First-principles data

compound & space group & case & functional & computed E_gap [eV] & experiment \\
\hline
Al4 Co1 Nb2 & Cm & ferromagnetic (001) planes stacked antiferromagnetically & r2SCAN & 0.0 & - \\
Ag3 Al1 Ga2 S6 & P31c & - & HSE06 & 2.1 & - \\
Ag2 Si2 Y1 & I4/mmm & - & BLYP & 0.0 & - \\
C4H5N3O2 & P1 & +1% uniaxial strain along [010] & HSE06+D3 & 3.4 & - \\
Al1 Ga5 P2 Sb4 & C2 & under biaxial strain of -0.8% in the (001) plane & OFR2 & 0.7 & - \\
Bi1 La1 O2 & R-3m & - & SCAN & 0.0 & - \\
C26H17F2NO4 & P-1 & at 2 GPa & HISS & 3.9 & - \\
CAuClSe & Cmcm & -1% biaxial strain in the (010) plane & r2SCAN0 & 3.8 & - \\
In6 S7 & P21/m & under biaxial strain of -1.5% in the (010) plane & HSE06 & 0.7 & unstrained In6 S7 (P21/m): band gap = 0.64 eV (single crystal, electrical conductivity and Hall coefficient against temperature) \\
Cr3PtAu4 & P2/m & -1.2% uniaxial strain along [100] & HSE06 & 0.0 & - \\
C2HI5 & Pnma & under an applied pressure of 1.5 GPa & r2SCAN+rVV10+SOC & 1.2 & - \\
Nb1 S2 Se2 W1 & Pm & under biaxial strain of +0.8% in the (001) plane & rev-vdW-DF2 & 0.0 & - \\
MnNi3Se2S2 & Cmm2 & - & MS1 & 0.0 & - \\
Pt3 S8 Sn1 & C2/m & under biaxial strain of +1.2% in the (100) plane & TM & 0.7 & - \\
YCuS2 & Pnma & - & DD-r2SCANH & 3.0 & - \\
Al1 K1 Mg2 Te4 & I-42m & - & DD-r2SCANH & 3.2 & - \\